Simulation summary

- NaLiTa₄Te₃ (Cmcm, no. 63): r2SCAN modulus of elasticity in shear 18 GPa, Young's modulus 48 GPa
- ZrW₂N₄ (Pnnm, no. 58): r2SCAN+rVV10 modulus of elasticity in shear 184 GPa, Young's modulus 452 GPa
- Sc₂AsS (P6₃/mmc, no. 194): PBEsol modulus of elasticity in shear 63 GPa, Young's modulus 156 GPa
- KLaHf₂S₆ (Pmc2₁, no. 26): r2SCAN+rVV10 modulus of elasticity in shear 39 GPa, Young's modulus 101 GPa
- Ra₃GaN₃ (Pnma, no. 62): r2SCAN modulus of elasticity in shear 14 GPa, Young's modulus 36 GPa
- MgCdB (P-3m1): r2SCAN modulus of elasticity in shear 42 GPa, Young's modulus 109 GPa
- LiAl₇O₂N₆ (P2/m, no. 10): PBEsol modulus of elasticity in shear 93 GPa, Young's modulus 234 GPa
- germanium monotelluride (Pca2₁, no. 29): r2SCAN+D4 modulus of elasticity in shear 9 GPa, Young's modulus 23 GPa [experimental value: GeTe (R3m): shear modulus = 23.4 GPa (ultrasonic pulse-echo time of flight), Young's modulus = 50.9 GPa (resonant ultrasound spectroscopy at room temperature)]
- CsCuHg₂Si₂Te₆ (P1̄, no. 2): r2SCAN+rVV10 modulus of elasticity in shear 7 GPa, Young's modulus 18 GPa
- Y3GeTe2 (I4/mmm): r2SCAN modulus of elasticity in shear 38 GPa, Young's modulus 94 GPa
- Li₃₁MnO₈SCl₁₅ (Cm, no. 8): r2SCAN modulus of elasticity in shear 28 GPa, Young's modulus 70 GPa
- HoCo₂P₂ (I4/mmm, no. 139): r2SCAN modulus of elasticity in shear 113 GPa, Young's modulus 275 GPa
- TlNb₃O₈ (C2/m, no. 12): r2SCAN+rVV10 modulus of elasticity in shear 20 GPa, Young's modulus 54 GPa
- Pd₆Sn₂B (Fm3̄m, no. 225): r2SCAN modulus of elasticity in shear 30 GPa, Young's modulus 84 GPa
- Li₃Ta₈Ir₈Al₃Sn₅ (Cm, no. 8): r2SCAN modulus of elasticity in shear 92 GPa, Young's modulus 238 GPa
- CuMgTeSe₃O₁₀ (P1, no. 1): r2SCAN+U+rVV10 modulus of elasticity in shear 24 GPa, Young's modulus 58 GPa
- TlBa₂AlS₄ (Pnma, no. 62): r2SCAN+rVV10 modulus of elasticity in shear 15 GPa, Young's modulus 40 GPa
- silver aluminum disulfide (R3̄m, no. 166): r2SCAN+rVV10 modulus of elasticity in shear 21 GPa, Young's modulus 58 GPa
- ScZr2Pt2 (I4/mmm): r2SCAN modulus of elasticity in shear 50 GPa, Young's modulus 134 GPa
- Rb₂NaCeF₆ (Fm3̄m, no. 225): r2SCAN+U modulus of elasticity in shear 16 GPa, Young's modulus 43 GPa
- Na2MoTe4O12 (C2/c): r2SCAN modulus of elasticity in shear 19 GPa, Young's modulus 49 GPa
- LiBaAl₃N₄ (I4/m, no. 87): r2SCAN modulus of elasticity in shear 93 GPa, Young's modulus 227 GPa
- LaIr₃O₆ (C2/m, no. 12): r2SCAN modulus of elasticity in shear 70 GPa, Young's modulus 181 GPa
- Pt₁₁Ge₆ (P4̄m2, no. 115): r2SCAN modulus of elasticity in shear 46 GPa, Young's modulus 127 GPa